compound	symmetry	case	functional	result	measured
V3Mo3Si2 (01-11) surface	No. 155	-	DFT (r2SCAN)	specific surface energy 3.11 J/m²	-
ZrSi2	Cmcm	-	anisotropic Eliashberg theory in r2SCAN	anisotropic Eliashberg Tc with the r2SCAN functional (incl. SOC correction, if any) 0.0 K	-
Sr3Ir(CN)3	No. 176	-	DFT (r2SCAN)	volume 18.5 Å3/atom	-
Zr5Ge3	No. 193	-	DFT (r2SCAN)	heat of formation -0.87 eV atom⁻¹	-
SrCu2O2	No. 141	-	HSEsol	calculated minimum direct band gap 3.09 eV; density 5.76 g cm⁻³; energy relative to the most stable decomposition products 0 meV atom⁻¹	band gap = 3.2 eV (p-type), density = 5.54 g/cm³ (single crystal, X-ray density, X-ray diffraction)
Mg2CdZn2S5	I-4m2	(101) surface	r2SCAN+rVV10	specific surface energy 0.78 J/m²	-
Ba7Pt5	No. 12	-	DFT (r2SCAN)	density 7.55 g cm⁻³; energy relative to the most stable decomposition products 35 meV atom⁻¹; E_coh 4.33 eV atom⁻¹; Fermi-level density of states 0.49 per eV per atom	-
InSn3Te4 (110) surface	No. 123	-	r2SCAN+rVV10	work function φ 4.30 eV	-
lanthanum zirconate pyrochlore	-	-	HSEsol	heat of formation -3.73 eV atom⁻¹	formation enthalpy = -4102 kJ/mol (powder, 298 K, high-temperature oxide melt drop solution calorimetry)
CdGa4P4S	No. 160	-	BSE on r2SCAN	X-ray linear dichroism (XLD) at the phosphorus K edge 0.09 Mb; BSE core-exciton binding energy of the first P K-edge peak -1.9 eV	-
TeSe3O	No. 1	-	derived from AMSET without the carriers' screening of phonons (r2SCAN's bands fitted to HSE06's, with spin-orbit coupling), and from the phonons' Boltzmann equation (r2SCAN+rVV10)	dimensionless figure of merit at 600 K, optimised over electron concentration, with the phonon thermal conductivity scaled from 300 K 0.449	-
In3PTe3	R3m	no spin	DFT (r2SCAN)	heat of formation -0.40 eV atom⁻¹	-
RbHfSe2	No. 164	-	r2SCAN+rVV10	volume 26.1 Å3/atom	-
Nb5Ge3B	P63/mcm	-	Meep, on r2SCAN	wire-grid polarizer extinction ratio at 365 nm 31.9 dB; TM transmittance of the wire-grid polarizer at 365 nm 65 %	-
Al2SbP	No. 122	-	Boltzmann equation in r2SCAN+rVV10	coherence fraction κC/(κP + κC) at 300 K from r2SCAN BTE calculations 0.47 %; ratio of largest to smallest principal lattice thermal conductivity at 300 K from the phonon Boltzmann equation at the r²SCAN level 1.08; smallest eigenvalue of the κL tensor at 300 K (r2SCAN-BTE) 30.18 W/m·K; r2SCAN BTE mode-averaged phonon linewidth normalized by frequency at 300 K 0.41 %; average lattice thermal conductivity at 300 K (r2SCAN+rVV10) 31.8 W/m·K	-
Y2Co2Zn	No. 71	-	DFT (r2SCAN)	magnetization M 0.42 μB per atom	-
AgGaSnSe4	No. 82	-	AMSET without the carriers' screening of phonons (r2SCAN's bands fitted to HSE06's, with spin-orbit coupling)	hole mobility at 600 K (AMSET) 8 cm2/V·s; p-type PF_max (AMSET, 600 K) 8.5 μW/(cm K²); thermoelectric power from AMSET for 10¹⁹ holes/cm³ at 600 K 446 μV/K; figure of merit zT at 600 K and optimal hole doping, using an assumed value of κl 0.39; hole mobility μh at 600 K along the second-highest-mobility axis (AMSET) 8 cm2/V·s; intrinsic hole–polar-phonon scattering rate at 600 K 173.0 per ps	-
Hf2CuGa3	No. 8	-	DFT (r2SCAN)	bulk modulus K 135 GPa	-
Ba2GeP2	No. 14	-	DFT (r2SCAN)	heat of formation -1.05 eV atom⁻¹	-
Tm4S3	No. 166	-	r2SCAN+D4	density 8.51 g cm⁻³; energy relative to the most stable decomposition products 22 meV atom⁻¹; Fermi-level density of states 0.35 per eV per atom	-
Nb4NiGe (100) surface	No. 97	non-spin-polarized	DFT (r2SCAN)	work function φ 3.47 eV	-
BaLu2O4	No. 62	temperature: 300, grain: 20, mass of: Ba, mass: 40.1	Boltzmann equation in r2SCAN, with Ba's mass set to 40.1	share of κ_lat due to interband phonon tunnelling at 300 K (r2SCAN, Boltzmann equation, mass substitution on one element) 5.27 %; four-phonon contribution to the total scattering rate of heat-carrying phonons at 300 K with one element's mass modified (BTE, r2SCAN) 4.3 %; κ-weighted median phonon MFP at 300 K with mass substitution on one element (Boltzmann transport, r2SCAN meta-GGA) 34.8 nm; BTE-calculated LTC along the a axis at 300 K using r2SCAN with one element assigned a different mass 5.26 W/m·K; κl,b (300 K, BTE, r2SCAN, mass substitution on one element) 11.69 W/m·K; c-axis lattice thermal conductivity at 300 K from the Boltzmann transport equation in r2SCAN with the atomic mass of one element altered 4.28 W/m·K	-
rubidium beryllium phosphate (RbBePO4)	No. 33	-	DFT (r2SCAN)	volume 13.3 Å3/atom	-
Li2CdGeO4	Pmn21	-	hybrid DFT (HSE06)	HSE06 lattice thermal conductivity in the a direction at 300 K from the phonon BTE 8.91 W/m·K; bb component of the lattice thermal conductivity tensor at 300 K (BTE with HSE06 force constants) 3.89 W/m·K; c-axis lattice thermal conductivity at 300 K from the Boltzmann transport equation with HSE06 5.98 W/m·K; κ-weighted median phonon MFP (HSE06, BTE, 300 K) 56.4 nm; κL,avg (300 K, isotopically pure, BTE, HSE06) 6.41 W/m·K; four-phonon scattering fraction for heat-carrying phonons at 300 K (BTE, HSE06) 5.8 %	-
Ruddlesden-Popper Ba2ZrO4	I4/mmm	-	DFT (r2SCAN)	heat of formation -3.38 eV atom⁻¹	-
Ca2BN2F	No. 62	-	DFT (r2SCAN)	bulk modulus K 84 GPa	-
Nb3B3C	No. 63	-	DFT (PBEsol)	electrical resistivity at 300 K 24.3 μΩ-cm	-
CuMn2O5	No. 15	-	r2SCAN+U	magnetization M 0.62 μB per atom	-
Cd2SnSiP4	No. 82	-	DFT (r2SCAN)	magnetization M 0.00 μB per atom	-
HfP2S6	Fdd2	-	r2SCAN+rVV10	volume 26.1 Å3/atom	-
KTaSe3	No. 186	-	r2SCAN+rVV10	density 5.49 g cm⁻³; energy relative to the most stable decomposition products 21 meV atom⁻¹; E_coh 4.55 eV atom⁻¹; Fermi-level density of states 0.12 per eV per atom	-
NaMg2F5	No. 63	-	DFT (r2SCAN)	volume 12.7 Å3/atom	-